Computed values

Calculations on CsBe4As3 (P4/mmm) with sX-LDA yield a calculated direct band gap of 1.066 eV.

With HSE06, we obtain for ZnMgTe2 (Pmn21, no. 31) (uniaxial [100] strain of +1%) a calculated direct band gap of 2.569 eV, a strain-induced change in total energy of 0.465 meV/atom and a longitudinal stress in uniaxial tension (+) or compression (−) of 0.494 GPa.

Calculations on Zn6CdSe7 (R3m, no. 160) with TASK yield a calculated direct band gap of 2.370 eV.

With DD-r²SCANH, we obtain for CdMgSSe (R3m, no. 160) (uniaxial [0001] strain of -1.5%) a calculated direct band gap of 2.937 eV.

Calculations on MgHg3S4 (Amm2, no. 38) (under +3.6% shear between [001] and [010]) with BEEF-vdW yield a calculated direct band gap of 0.228 eV.

With HSE06, we obtain for Al5GaP5Sb (P3m1, no. 156) (fixed GaAl5P5As cell) a calculated direct band gap of 1.022 eV.

With HSE06, we obtain for SnSi4 (I-4m2, no. 119) (ε_biax = -2% in the (001) plane) a calculated direct band gap of 0.902 eV.

With PBEsol+D3(BJ), we obtain for Mg2PN3 (Cmc21) a calculated direct band gap of 4.353 eV.

Calculations on CdHgBeS3 (Imm2, no. 44) (fixed BeHgZnS3 cell) with r2SCAN yield a calculated direct band gap of 1.553 eV.

Calculations on ZnPbSSe (P63mc, no. 186) (fixed HgZnSSe cell) with PBE0 yield a calculated direct band gap of 1.844 eV.

With LDA, we obtain for NbVO5 (P4/nmm, no. 129) (remark: doubtful: it relaxed to a cell whose proportions differ from the given one's by over 8%) a calculated direct band gap of 1.266 eV.

Calculations on CdCN2 (R-3m, no. 166) (under +1.2% shear between [11-20] and [0001]) with HSE06 yield a calculated direct band gap of 3.674 eV, a strain-induced change in total energy of 0.093 meV/atom and a shear stress σ_s of 0.166 GPa.

With HSE06, we obtain for SnTi3O8 (Immm, no. 71) a calculated direct band gap of 3.436 eV.

Calculations on YGeTaO6 (P42nm, no. 102) (fixed ScGeTaO6 cell) with OFR2 yield a calculated direct band gap of 2.853 eV.

With rVV10, we obtain for wurtzite-derived Mg2SbN3 a calculated direct band gap of 1.484 eV.

Calculations on Ti2CaBaO6 (Pmm2, no. 25) with GW (G₀W₀@r²SCAN) yield a calculated direct band gap of 4.209 eV.

With WC, we obtain for Zn4CdSSe4 (I-4m2, no. 119) a calculated direct band gap of 1.030 eV.

Calculations on ScCuSeTe (R3m, no. 160) (uniaxial [11-20] strain of -3%) with HSE06 yield a calculated direct band gap of 1.432 eV.

Calculations on SnGe3Si6 (I-4m2) with HSE06 yield a calculated direct band gap of 0.883 eV.

With GW (G₀W₀@r²SCAN), we obtain for Mg4Te2I3Br (Cm, no. 8) a calculated direct band gap of 2.911 eV.

With TM, we obtain for NbAg3Se2Te2 (Fmm2, no. 42) a calculated direct band gap of 0.798 eV.

Calculations on 1T-SnSe2 (P-3m1, no. 164) (+1.5% biaxial strain in (10-10), no Poisson relaxation) with rev-vdW-DF2 yield a calculated direct band gap of 0.642 eV. As measured, unstrained SnSe2 (P-3m1) has a smallest direct gap of 1.62 eV (optical measurement).

With WC, we obtain for SrNa2O2 (P-3m1, no. 164) a calculated direct band gap of 2.718 eV.

With HSE12s, we obtain for BeCdSi2As4 (I-4) a calculated direct band gap of 1.836 eV and a direction-averaged hole mass m_h (harmonic mean) of 0.234 m0.

Calculations on Ag2TaNbO6 (R3) with GW (G₀W₀@r²SCAN) yield a calculated direct band gap of 3.498 eV.

With HSE12s, we obtain for ScInSi2O7 (Imma) (-3% biaxial strain in the (001) plane, other dimensions held) a calculated direct band gap of 5.967 eV.

With HSE06, we obtain for Bi2HgO4 (C2/m, no. 12) a calculated direct band gap of 3.222 eV.

Calculations on BiScSe3 (P-1, no. 2) (fixed ScBiS3 cell) with r2SCAN yield a calculated direct band gap of 1.279 eV.

With HSE06, we obtain for FeAcLiH6 (P3m1, no. 156) a calculated direct band gap of 2.823 eV.

Calculations on Xe (P63/mmc, no. 194) with LDA yield a calculated direct band gap of 5.841 eV. In the lab, Xe (Fm-3m) shows a band gap of 9.28 eV (experimental value quoted from Haensel et al.).

Calculations on Pb2Mg2SSe3 (P3m1) with HSE12 yield a calculated direct band gap of 2.489 eV.

With HSE06, we obtain for SnPbO3 (C2/m, no. 12) (ε_biax = +0.75% in the (001) plane) a calculated direct band gap of 3.194 eV. Measurements on unstrained SnPbO3 (Fd-3m) find a band gap of 2.8 eV (powder, UV-vis diffuse reflectance).